Calculated properties

We ran LDA (VWN) on rhombohedral HfTaSi2 (space group R-3m, No. 166) (uniaxial strain ε = -1% along [11-20]) and found that its density of states N(E) averaged over approximately EF ± 0.2 eV is 0.548 states/eV per atom and its avg. Fermi velocity vF is 4.651 10⁵ m/s.
When ScGaAl2N4 (space group Cm) is calculated with DFT-PBEsol, the direction-averaged hole mass mh (harmonic mean) is 1.632 mₑ.
We ran DFT-r2SCAN on SiO2 (space group C2) (remark: doubtful: it includes the strain energy of another functional's geometry) and found that its ΔEf is -3.00 eV/atom. Measurements on SiO2 (P3221) find a formation enthalpy of -910.6 kJ/mol (298.15 K, CODATA key value).
When CoPdSi2 (space group P21) (+3% uniaxial strain along [010]) is calculated with DFT-PBEsol, the longest Si–X distance (X = first-shell neighbor) is 2.960 Å and the mean transverse strain ε_trans is -1.083 %.
When LiNbO3 (space group C2/m) (-1.6% uniaxial strain along [100]) is calculated with MACE-MPA-0 (machine-learned potential), the cell volume per atom is 12.5 A^3/atom. Measurements on unstrained LiNbO3 (R3c) find a volume of 10.61 Å³/atom (293 K, diffraction).
We ran DFT-r2SCAN on face-centered cubic platinum (biaxially strained by -1.5% in the (001) plane) and found that its density of states N(E) averaged over approximately EF ± 0.2 eV is 1.737 states/eV per atom, its avg. Fermi velocity vF is 4.226 10⁵ m/s, its E_strain is 4.780 meV atom⁻¹ and its direction-averaged in-plane stress σip (positive for tension) is -3.602 GPa.
We ran SevenNet-0 (machine-learned potential) on trigonal PtCoNiSi6 (space group P3m1, No. 156) and found that its cell volume per atom is 14.0 A^3/atom.
We ran HSE06@PBE on tetragonal cadmium silicon arsenide (space group I-42d, No. 122) (in the ZnSiAs2 lattice) and found that its calculated energy band gap is 1.85 eV. As measured, unstrained CdSiAs2 (I-42d) has a band gap of 1.6 eV.
When hexagonal NbMoAs2 (space group P-6m2, No. 187) is calculated with DFT-PBEsol, the density of states N(E) averaged over approximately EF ± 0.2 eV is 0.705 states/eV per atom.
When hexagonal NbW3S8 (space group P-6m2, No. 187) (uniaxial strain ε = -2% along [0001]) is calculated with GFN1-xTB (tight binding), the density of states N(E) averaged over approximately EF ± 0.4 eV is 0.259 states/eV per atom, the E_strain is 2.028 meV atom⁻¹ and the uniaxial stress (tension positive) is -1.965 GPa.
We ran DFT-PBE on LiLaSn2O6 (space group I-42m) and found that its cell volume per atom is 13.4 A^3/atom.
We ran PET-OMat-S (machine-learned potential) on orthorhombic HfTaNb2N4 (space group Pmm2, No. 25) and found that its ΔEf is -1.26 eV/atom.